Computed values

WMoO₆ (space group P4cc) (-1.5% biaxial strain in (100), no Poisson relaxation) was studied in PBE0@PBE, where its computed band-gap energy equals 3.10 eV.
Within GLLB-SC, MgZnO₂ (space group R3m) (+1.6% biaxial strain in (0001), no Poisson relaxation) is found to have a computed band-gap energy of 3.68 eV. In experiments on MgZnO2 (alloy, P63mc), the band gap is 4.5 eV (film).